Computed values

[PBEsol] cubic ordered Ba0.5Sr0.5TiO3 (Fm-3m): lowest Γ-point phonon frequency excluding acoustic modes (imaginary reported as negative) = -131.5 1/cm
[LDA] hexagonal MoSSe (P-6m2), +2% equibiaxial strain in (0001), other strain components zero: lowest Γ-point phonon frequency excluding acoustic modes (imaginary reported as negative) = 28.75 1/cm
[MACE-MPA-0 (machine-learned potential)] orthorhombic InS (Pnnm) (remark: doubtful: it relaxed to a cell whose proportions differ from the given one's by over 8%): lowest Γ-point phonon frequency excluding acoustic modes (imaginary reported as negative) = 41.30 1/cm
[PET-OMat-S+D3(BJ) (machine-learned potential)] Bi2Te3, two-dimensional (2D) nanosheet, -1% in-plane biaxial strain: lowest Γ-point phonon frequency excluding acoustic modes (imaginary reported as negative) = 34.82 1/cm
[LDA] InLiO (P4/mmm), +1.5% biaxial strain in the (001) plane: lowest Γ-point phonon frequency excluding acoustic modes (imaginary reported as negative) = 70.53 1/cm
[LDA] tetragonal NbAs (I4_1md), lattice fixed to that of NbP: lowest Γ-point phonon frequency excluding acoustic modes (imaginary reported as negative) = 168.0 1/cm
[MACE-MPA-0 (machine-learned potential)] orthorhombic RhCo3 (Cmmm): lowest Γ-point phonon frequency excluding acoustic modes (imaginary reported as negative) = 105.7 1/cm
[Stillinger-Weber (force field)] trigonal ordered Cd0.375Zn0.625S (P3m1): lowest Γ-point phonon frequency excluding acoustic modes (imaginary reported as negative) = 31.78 1/cm
[PET-OMat-S (machine-learned potential)] hexagonal ordered Ta0.5Nb0.5N (P-6m2): lowest Γ-point phonon frequency excluding acoustic modes (imaginary reported as negative) = 169.0 1/cm
[PET-OMat-S (machine-learned potential)] CdSnSTe (P4/mmm): lowest Γ-point phonon frequency excluding acoustic modes (imaginary reported as negative) = -116.3 1/cm
[PBE+D3(BJ)] 1T-HfSe2, (0001)-plane biaxial strain: +3%: lowest Γ-point phonon frequency excluding acoustic modes (imaginary reported as negative) = 94.98 1/cm
[SevenNet-0+D3(BJ) (machine-learned potential)] PbGeO4 (Pmn21): lowest Γ-point phonon frequency excluding acoustic modes (imaginary reported as negative) = 68.54 1/cm
[MEAM (force field)] monoclinic Co2Ni5Al7 (P2/m): lowest Γ-point phonon frequency excluding acoustic modes (imaginary reported as negative) = 110.9 1/cm
[PBEsol] Al2PAs (R3m): lowest Γ-point phonon frequency excluding acoustic modes (imaginary reported as negative) = 85.12 1/cm
[SevenNet-0+D3(BJ) (machine-learned potential)] tetragonal MgSc2ZrO6 (P4/mmm): lowest Γ-point phonon frequency excluding acoustic modes (imaginary reported as negative) = -277.5 1/cm
[PBEsol] ScF3 (R-3c): lowest Γ-point phonon frequency excluding acoustic modes (imaginary reported as negative) = 25.00 1/cm, direction-averaged optical dielectric constant = 2.258, mean long-wavelength refractive index = 1.502, refractive index difference n_e − n_o = 0.001 [experiment: ScF3 (Pm-3m): refractive index 1.4 (single crystal, refractometry at 589 nm)]